Compound & Symmetry & System & lab value & Functional & Mean atomic volume [Å³ per atom] \\
\hline
Ag2 Ca1 O2 & I4$_{1}$/amd, #141 & - & - & DFT-r2SCAN & 15 \\
Nb3 Ni1 & Pm$\bar{3}$n, #223 & - & - & DFT-PBE & 16 \\
Co1 Fe1 O4 V1 & Imma, #74 & - & - & r2SCAN+U & 11 \\
Ag1 Au1 Mg1 & P$\bar{3}$m1, #164 & - & - & DFT-r2SCAN & 18 \\
Ba1 S2 Sn1 & P2$_{1}$/c, #14 & - & volume 28.57 Å³/atom (diffraction) & r2SCAN+rVV10 & 28 \\
Ba2 Ca1 O6 Te1 & Fm$\bar{3}$m, #225 & - & - & DFT-r2SCAN & 15 \\
Ga1 Li1 S2 & I$\bar{4}$2d, #122 & - & Ga1 Li1 S2 (Pna21): volume 20.01 Å³/atom (diffraction) & DFT-r2SCAN & 20 \\
Bi2 O6 Ti1 Zn1 & I4mm, #107 & - & - & r2SCAN+U & 13 \\
Na2Fe3O6 & P-1 & - & - & DFT-r2SCAN & 12 \\
O5 V2 & C2/m, #12 & - & O5 V2 (Pmmn): volume 12.91 Å³/atom (diffraction) & r2SCAN+rVV10 & 13 \\
Er1 K1 Te2 & R$\bar{3}$m, #166 & - & volume 34.06 Å³/atom (diffraction) & rev-vdW-DF2 & 34 \\
Mg5 Pt4 Rh1 & P4/mmm, #123 & spin-unpolarized & - & DFT-r2SCAN & 15 \\